With DFT (LDA), we obtain for L12-ordered Fe$_{3}$Pt an electronic DOS in a window of about ±0.4 eV centered on the Fermi energy of 1.581 states/eV per atom, a spin polarisation of the electronic states near the Fermi level of -1.30 % and a largest local magnetic moment (spin contribution) of 2.349 μB. Experiment gives it an ordered moment of 2.7 μB (for Fe).

Calculations on a lead-for-silver substitution (11-fold site) in monoclinic La$_{2}$Ag$_{3}$Cu$_{2}$ [C2/m] (1-in-12 replacement) with DFT-r2SCAN yield an electronic DOS in a window of about ±0.4 eV centered on the Fermi energy of 0.573 states/eV per atom.

With DFT-r2SCAN, we obtain for silicon on a lattice site (11-fold site) in hexagonal Ti [P6/mmm] (1-in-36 replacement) a substitution energy E$_{sub}$ of -1.1 eV.

With HSE12s, we obtain for Ta3B2 [P4/mbm] a computed energy band gap of 0.0 eV.

With optB88-vdW, we obtain for Ru substituting for V in Hf3Ti2VN6 [P3m1] (1 in 4) an electronic DOS in a window of about ±0.4 eV centered on the Fermi energy of 0.390 states/eV per atom, a spin polarisation of the electronic states near the Fermi level of 5.46 %, a total spin magnetic moment of the cell of 1.903 μB and a largest local magnetic moment (spin contribution) of 0.570 μB.

Calculations on a sheet of NiSe2 [P-3m1] (2 layers) with r2SCAN+D3(BJ) yield an average nearest-neighbor distance of 2.372 angstrom, a thickness d from the bottommost to the topmost atom of 7.481 angstrom and an average layer-to-layer distance of 4.996 angstrom.

With HISS, we obtain for the orthorhombic YAlC(110) surface [Cmcm] (13.0-Å-thick slab) a computed energy band gap of 0.0 eV.

Calculations on orthorhombic InAlS$_{3}$ [Cmc2$_{1}$] with r2SCAN+D3(BJ) yield a ΔE$_{f}$ of -1.1 eV atom⁻¹.

Calculations on the (10-10) surface of Ti3Al [P63/mmc] (9.9 Å film) with DFT-PBEsol yield a specific surface energy of 2.2 J m-2.

With DFT-PBEsol, we obtain for the trigonal Pr$_{2}$O$_{2}$S(11$\bar{2}$0) surface [P$\bar{3}$m1] (3.9-Å-thick slab) an electronic DOS in a window of about ±0.2 eV centered on the Fermi energy of 2.596 states/eV per atom, a spin polarisation of the electronic states near the Fermi level of 100 % and a largest local magnetic moment (spin contribution) of 1.804 μB.

With DFT-r2SCAN, we obtain for the trigonal CdZn$_{2}$S$_{3}$(10$\bar{1}$0) surface [P31m] (5.8-Å-thick slab) a valence band maximum below the vacuum level of 6.2 eV.

With M11-L, we obtain for trigonal Hf$_{4}$Bi$_{2}$AsP [P$\bar{3}$m1] an electronic DOS in a window of about ±0.4 eV centered on the Fermi energy of 0.349 states/eV per atom.

With DFT-r2SCAN, we obtain for the (11-20) surface of BaLa2Co [R-3m] (4.0 Å film) an average nearest-neighbor distance of 2.908 angstrom, a distance between the top and bottom atomic planes of the slab of 2.815 angstrom and a minimum distance between any two atoms of 2.480 angstrom.

Calculations on a neutral oxygen monovacancy (4-fold site) in rhombohedral MgZn$_{2}$WO$_{6}$ [R3] (40-site supercell) with DFT-r2SCAN yield an average outward breathing displacement of the defect's nearest neighbours of -0.100 angstrom and a maximum atomic displacement in the host lattice of 0.462 angstrom.

Calculations on Bi substituting for Te (site 6 of 7) in Zr3TiSeTe7 [P3m1] (1 in 21) with HSE06+D3(BJ) yield an electronic DOS in a window of about ±0.4 eV centered on the Fermi energy of 0.289 states/eV per atom.

Calculations on a neutral V-on-Cr antisite in V6CrGe [Pm-3] (32-atom cell, from the pure elements) with DFT-r2SCAN yield a formation energy E$_{f}$ of -0.2 eV.

Calculations on tetragonal CsIF [I4/mmm] with PBEsol+D3 yield a reciprocal of the direction-averaged inverse hole effective mass of 1.361 m_0, a Hill-averaged shear modulus G$_{H}$ of 6.23 GPa, an isotropic Young's modulus in the Voigt–Reuss–Hill (VRH) scheme of 16.92 GPa, a C$_{11}$ of 26.83 GPa and a C$_{12}$ of 10.52 GPa.

With DFT-r2SCAN, we obtain for the (10-11) surface of Zr3O2 [R-3c] (6.9 Å film) an electronic DOS in a window of about ±0.2 eV centered on the Fermi energy of 0.680 states/eV per atom.

With OFR2, we obtain for a neutral Ba vacancy (next to 8 Si and 4 Zn) in Ba2ZnSi3 [Fmmm] (24-atom cell, from the pure elements) (remark: doubtful: it includes the strain energy of another functional's geometry) a formation energy E$_{f}$ of 2.5 eV.

Calculations on a 2D sheet of monoclinic CrSeI [P2$_{1}$/m] (1L nanosheet) with r2SCAN+SOC yield a magnetic moment of 1.0 Bohr magnetons per atom.

Calculations on an indium-for-molybdenum substitution in hexagonal TiMoS$_{2}$Te$_{2}$ [P$\bar{6}$m2] (1-in-4 replacement) with rev-vdW-DF2 yield a lattice parameter a of 3.406 angstrom, a length of lattice vector c of 13.39 angstrom, an average distance from the dopant site to its 6 nearest neighbors of 2.976 angstrom and a relative variation of the volume per atom of 4.127 %.

With DFT-PBEsol, we obtain for Pd substituting for Cu (site 2 of 3) in MoCu5 [P4/mmm] (1 in 45) (remark: doubtful) an electronic DOS in a window of about ±0.4 eV centered on the Fermi energy of 0.482 states/eV per atom.

With DFT-PBEsol, we obtain for a manganese-for-copper substitution in cubic SrCu$_{4}$Sn [F$\bar{4}$3m] (1-in-16 replacement) (remark: doubtful: the moment doesn't fit the electron count, so bands are partly filled on this k-mesh) a total spin magnetic moment of the cell of 4.223 μB and a largest local magnetic moment (spin contribution) of 3.491 μB.

With r2SCAN+SOC, we obtain for an indium-for-zinc substitution (site 3 of 3) in monoclinic Mg$_{3}$Cd$_{2}$Zn$_{3}$O$_{8}$ [Pm] (1-in-6 replacement) (remark: doubtful: it includes the strain energy of another functional's geometry) a substitution energy E$_{sub}$ of 0.3 eV.

Calculations on the orthorhombic YbCeSe$_{3}$(110) surface [Cmcm] (7.6-Å-thick slab) with DFT-PBEsol yield a specific surface energy of 0.8 J m-2.

With DFT-r2SCAN, we obtain for Ba2HfS4 [P21/m] a lattice parameter a of 7.234 angstrom, a cell length b of 7.035 angstrom and a length of lattice vector c of 8.883 angstrom.

With DFT-PBEsol, we obtain for the (110) surface of LaPdIn4 [Cmcm] (4.4 Å film) an electronic DOS in a window of about ±0.2 eV centered on the Fermi energy of 0.702 states/eV per atom.

With DFT-PBEsol, we obtain for the rhombohedral PtPd$_{2}$Ge$_{4}$(11$\bar{2}$0) surface [R$\bar{3}$m] (9.8-Å-thick slab) a workfunction of 4.7 eV.

Calculations on tetragonal Sc$_{2}$VAsO$_{8}$ [I$\bar{4}$m2] with mBEEF yield a conduction-band effective mass of 2.00 m_0.

Calculations on the tetragonal Ti$_{5}$PtZn$_{2}$(100) surface [I4/mmm] (3.8-Å-thick slab) with DFT-r2SCAN (remark: doubtful: it includes the strain energy of another functional's geometry) yield a specific surface energy of 1.8 J m-2.

Calculations on a neutral Ga-on-Ag antisite in BaAgGa3 [I4mm] (25-atom cell, from the pure elements) with DFT (LDA) (remark: doubtful: it includes the strain energy of another functional's geometry) yield a formation energy E$_{f}$ of -0.5 eV.

Calculations on a palladium-for-platinum substitution (site 2 of 2) in monoclinic La$_{3}$IrPt$_{2}$ [C2/m] (1-in-12 replacement) with PET-OMat-S (machine-learned potential) yield a substitution energy E$_{sub}$ of 0.7 eV.